First-principles data

- WC-type WN: PET-OMAD-S (machine-learned potential) volume per atom 10.1 Å^3/atom; vs experimental value: volume 10.23 Å³/atom (diffraction)
- CuAgIn₂Se₂Te₂ in P1: r2SCAN lowest optical-branch frequency at the BZ center (negative for an imaginary mode) 39.90 cm-1
- MgCaZn₃O₅ in Imm2: SevenNet-l3i5 (machine-learned potential) (remark: without LO-TO splitting) top zone-centre optical mode 558 cm-1
- FrMnBr₃ in P6₃/mmc: r2SCAN+rVV10 (remark: not the ground state; doubtful) hole effective mass (harmonic mean over directions) 1.156 m₀
- Hf₂GeSiO₈ in Cmm2: r2SCAN enthalpy of formation -3.02 eV per atom
- HfZr₃Cl₈ in R3m: optB88-vdW effective mass of electrons 0.72 m₀
- CdPb₂SnTe₄ in P2/m, at the lattice parameters of MgPb₂SnTe₄: r2SCAN mean nearest-neighbour distance 3.132 Å, mean distance between the cadmium site and the 6 closest atoms 3.088 Å
- Ti₄AuSiC₂ in P-6m2: PBEsol (remark: doubtful: the average over energy may be far from the value at the Fermi level itself, and can even change the other way) density of electronic states g(E) within roughly 0.2 eV on either side of the Fermi level 0.585 states/eV per atom